Simulation summary

[DD-r²SCANH with spin-orbit coupling] Sn2TeI2 in R-3m, No. 166: calculated band gap Eg = 1.14 eV
[HSE06] rhombohedral GeSe in R3m: calculated band gap Eg = 0.67 eV; vs expt.: GeSe (orthorhombic, Pnma): band gap 1.14 eV (single crystal)
[HSE06] BaO in F-43m, No. 216: calculated band gap Eg = 3.59 eV; vs expt.: BaO (NaCl structure, Fm-3m): band gap 3.98 eV (2 K, direct, at X)
[G0W0 with spin-orbit coupling] KIO3 in Pna21, No. 33: calculated band gap Eg = 5.35 eV; vs expt.: KIO3 (P1): optical gap 4.02 eV (single crystal, 298 K, optical absorption edge)
[DD-r²SCANH with spin-orbit coupling] La2O(CN2)2 in C2/c: calculated band gap Eg = 5.39 eV
[HSE06] Ba(NO2)Cl in Pmmn: calculated band gap Eg = 3.74 eV
[HSE06] MgTaO2N in Cc, No. 9: calculated band gap Eg = 3.97 eV
[r²SCAN+rVV10] Mg3ZnTe in R3m, No. 160: calculated band gap Eg = 0.00 eV
[HSE06] Ba2FeTaO6 in R-3m, No. 166: calculated band gap Eg = 3.99 eV
[r2SCAN] CaMgZr2N4 in R3m, No. 160: calculated band gap Eg = 1.15 eV
[r²SCAN+rVV10] TiGeTe6 in C2/m, No. 12: calculated band gap Eg = 0.38 eV
[r²SCAN+rVV10] YAlI in P-3m1, No. 164: calculated band gap Eg = 0.00 eV
[r²SCAN+D4] PtTeSe in P3m1: calculated band gap Eg = 0.00 eV
[r2SCAN] AgCrGeS4 in Pm: calculated band gap Eg = 0.53 eV
[rev-vdW-DF2] Rb4Cl in R-3m, No. 166: calculated band gap Eg = 0.00 eV
[r2SCAN] SrAlF5 in I4/m, No. 87: calculated band gap Eg = 8.07 eV